Calculated properties

Within DFT (PBEsol), ordered AlP$_{0.75}$Sb$_{0.25}$ in Amm2 (uniaxially strained by +2% along [100]) is found to have a volume of 23 Å³/atom.

Within WC, K2NiF4-type Ba$_2$ZrO$_4$ ([110], [001] shear strain component = +6.75%) is found to have an energy relative to the unstrained cell of 11.46 meV/atom and a shear stress of 3.286 GPa.

Within RPA@r2SCAN, RhNiAl$_2$ in Pmma (remark: doubtful: it includes the strain energy of another functional's geometry) is found to have an energy relative to the P4/mmm structure of 12.68 meV/atom.

ordered Cs$_{1.25}$K$_{0.75}$S$_{0.5}$Se$_{0.5}$ in Cm (uniaxially strained by +2.4% along [100], zero transverse strain) was studied in HSE06 hybrid DFT, where its calculated smallest direct gap equals 2.809 eV.

Within HSEsol, LiAgAl$_2$ in P4/mmm is found to have a calculated band gap of 0.0 eV.

Cd3BeSeTe3 in Pmm2 (on the lattice of Hg3BeSeTe3) was studied in PET-OMAD-S (machine-learned potential) (remark: without LO-TO splitting), where its highest zone-center phonon frequency equals 439 cm-1.

AlSi5Mo2Ru4 in I4/mmm was studied in DFT (PBEsol), where its bulk modulus equals 251 GPa.

SrMg$_2$PtCd in I4mm was studied in DFT (PBEsol), where its formation energy equals -0.5 eV/atom.

ordered Na$_{1.5}$Li$_{0.5}$SrO$_2$ in Cm (+1% biaxial strain parallel to (100)) was studied in RS-DDH, where its calculated smallest direct gap equals 5.646 eV.

Bi$_3$Sb$_2$Te in P$\bar{3}$m1 was studied in TM, where its density of states within about 0.2 eV of the Fermi level equals 0.530 states/eV per atom.

Within r2SCAN+D3(BJ), AsS$_2$ in C2/m is found to have a mean distance from the S site to its first shell of neighbours of 2.155 Å.

Within HSE06 hybrid DFT, Zr$_2$CS MAX phase (+1.5% biaxial strain parallel to (10$\bar{1}$0)) is found to have a calculated band gap of 0.0 eV. Experimentally, unstrained Zr2CS (211 MAX phase, hexagonal, P63/mmc) has a band gap of 0 eV (metallic, no gap).

ZnAgCu in I4mm was studied in HSE06 hybrid DFT (remark: without LO-TO splitting), where its highest zone-center phonon frequency equals 177 cm-1.

Within r2SCAN meta-GGA, cubic perovskite BaZrO$_3$ ([110], [001] shear strain component = +3%) is found to have a lowest optical phonon at the zone centre (negative if imaginary) of 91.94 cm⁻¹, a mean electronic relative permittivity of 4.487 and a long-wavelength refractive index (mean over directions) of 2.118. Experimentally, unstrained BaZrO3 (Pm-3m) has an electronic permittivity of 4.

Within OFR2, ordered Ge$_{0.5}$Si$_{5.5}$C in R3m (uniaxially strained by -1.6% along [0001]) is found to have a density of states within about 0.4 eV of the Fermi level of 0.087 states/eV per atom.

Zr8SiGe3 in P422 was studied in TM, where its formation energy equals -0.9 eV/atom.